Calculated properties

| Formula | Symmetry | System | Functional | Remark | Atomic volume [Å3/atom] | measured |
|---|---|---|---|---|---|---|
| barium zirconium oxide | R-3 | - | MACE-MPA-0 (machine-learned potential) | - | 17.0 | BaZrO3 (Pm-3m): volume 14.73 Å³/atom (diffraction) |
| Ga$_{3}$AlAs$_{2}$Sb$_{2}$ | R3m | - | r2SCAN | - | 25.9 | - |
| Pb$_{5}$Se$_{4}$Te | C2/m | -0.75% [001] uniaxial strain | LDA | - | 27.9 | - |
| BaZnGa$_{3}$ | I-4m2 | - | HSE06 | - | 22.3 | - |
| L12 PdCu3 | Pm-3m | - | PBEsol | - | 12.3 | volume 12.56 Å³/atom (diffraction) |
| Fr$_{4}$ZnP$_{2}$ | R-3m | - | HSE06 | - | 45.7 | - |
| BAlAs2 | Pmm2 | -1.5% biaxial strain in the (001) plane | HSE06 | - | 17.5 | - |
| TaSi$_{2}$C$_{3}$ | P6$_{3}$mc | - | r2SCAN | - | 11.6 | - |
| Ni3Cu | R-3m | - | HSE06 | doubtful | 11.4 | - |
| SrZrAsPO8 | Cm | - | MACE-MPA-0 (machine-learned potential) | - | 15.3 | - |
| TaPd$_{2}$ | I4/mmm | - | N12 | - | 15.6 | TaPd2 (Immm): volume 15.36 Å³/atom (diffraction) |
| ScTiSi | P4/nmm | - | vdW-DF3-opt2 | - | 17.8 | - |
| Ti$_{2}$Pb | Cmcm | - | r2SCAN | - | 19.0 | - |
| HfPdIn | P6$_{3}$/mmc | - | PBEsol | - | 18.3 | - |
| SrPtO$_{3}$ | Cmcm | - | PBEsol | - | 12.3 | - |
| Pd$_{3}$PtAu$_{2}$In$_{6}$ | Immm | - | PET-OMat-S (machine-learned potential) | - | 19.0 | - |
| MgHgSn$_{2}$As$_{4}$ | I-4 | - | HSE06 | - | 28.0 | - |
| Rh$_{5}$Cu | P4/mmm | under 4 GPa | HSE06 | - | 13.1 | - |
| K2NiF4-type Ca2SiO4 | I4/mmm | - | LAK | - | 10.7 | Ca2SiO4 (P21/c): volume 12.32 Å³/atom (diffraction) |
| VNbMo$_{4}$ | P-3m1 | - | OFR2 | - | 15.4 | - |
| In5AlP4As2 | P3m1 | - | PBEsol | - | 25.4 | - |
| SiGe | P-6m2 | under 6 GPa | Tersoff (force field) | - | 20.0 | - |
| LaY$_{2}$Cu | P4/mmm | - | PBEsol | - | 26.4 | - |
| PtAl3 | P-3m1 | - | PET-OMat-S (machine-learned potential) | - | 16.1 | - |
| CaSnTe$_{2}$ | P4/mmm | - | PBEsol | - | 31.3 | - |
| Nb$_{4}$Au | I4/m | - | LDA | - | 17.1 | - |
| PbSi$_{7}$ | Cmm2 | - | r2SCAN | - | 23.4 | - |
| LuZrGe$_{4}$ | Pm | - | r2SCAN+SOC | - | 19.0 | - |
| W5TaAl2 | P-4m2 | - | optB88-vdW | - | 15.9 | - |
| Ta$_{3}$VW$_{2}$C$_{3}$ | P3m1 | - | TM | - | 12.8 | - |
| TaNb2SiC4 | P3m1 | at 4.5 GPa | PBEsol | - | 12.7 | - |
| Sr4BeCdP2As2 | Pm | - | r2SCAN | - | 28.1 | - |